DFT results

Within r2SCANh, MgSiAs₂ [No. 33] is found to have a calculated least direct gap of 2.44 eV, a calculated band gap with spin-orbit coupling of 2.18 eV, a density of 3.59 g/cm³ and an energy above competing phases of -20 meV/atom. Measurements on MgSiAs2 (I-42d) find a band gap of 1.83 eV and an optical gap of 1.83 eV (at an unstated temperature).
Within r2SCAN+rVV10, La4O4TeSe [Cmmm] is found to have a calculated least direct gap of 2.75 eV.
SiBCP [No. 156] was studied in r2SCAN, where its calculated least direct gap equals 3.43 eV.
Within HSE06, wurtzite GaSb [P63mc] is found to have a calculated least direct gap of 0.74 eV. Measurements on GaSb (P63mc) find a band gap of 0.84 eV (nanostructure, monochromated valence EELS onset).
Within HSE06, Si₄BC₄P [No. 160] is found to have a calculated least direct gap of 3.24 eV.
CsScBr₄ [No. 62] was studied in HSE06, where its calculated least direct gap equals 5.37 eV, its calculated band gap with spin-orbit coupling equals 5.27 eV, its density equals 3.11 g/cm³ and its energy above competing phases equals 74 meV/atom.
Within r2SCAN+rVV10, 4H-SnSe₂ [No. 186] is found to have a calculated least direct gap of 1.00 eV. Experimentally, SnSe2 (CdI2 type, P-3m1) has a smallest direct gap of 1.62 eV (single crystal, 300 K, forbidden direct transitions, optical absorption edge).
InGaSe5 [Cc] was studied in r2SCAN, where its calculated least direct gap equals 1.77 eV.
Within r2SCANh, NiMn₂GaO₆ [No. 1] is found to have a calculated least direct gap of 1.13 eV, a density of 5.80 g/cm³ and an energy above competing phases of 53 meV/atom.
Within HSE06, Au₂AlRhO₄ [No. 164] is found to have a calculated least direct gap of 2.84 eV and a calculated band gap with spin-orbit coupling of 1.88 eV.
HfO₂ [No. 12] was studied in PBE0, where its calculated least direct gap equals 6.65 eV, its calculated band gap with spin-orbit coupling equals 6.65 eV, its density equals 8.91 g/cm³ and its energy above competing phases equals 69 meV/atom. In the lab, HfO2 (phase not stated) shows a smallest direct gap of 5.9 eV, a band gap of 6.0 eV and a density of 10.2 g/cm³.
Within HSE06, SrB₂O₄ [No. 5] is found to have a calculated least direct gap of 6.87 eV.
Within HSE06, LiAlGe₂Si₅As₂ [No. 156] is found to have a calculated least direct gap of 0.30 eV.
Within HSE06, BaZn₂P₂ [No. 164] is found to have a calculated least direct gap of 1.61 eV, a density of 4.91 g/cm³ and an energy above competing phases of 30 meV/atom.
Within HSE06, AgAlSe₂ [No. 19] is found to have a calculated least direct gap of 2.58 eV. Experiment gives AgAlSe2 (I-42d) a band gap of 2.55 eV.
Within HSE06, Li2CuSb [F-43m] is found to have a calculated least direct gap of 1.86 eV.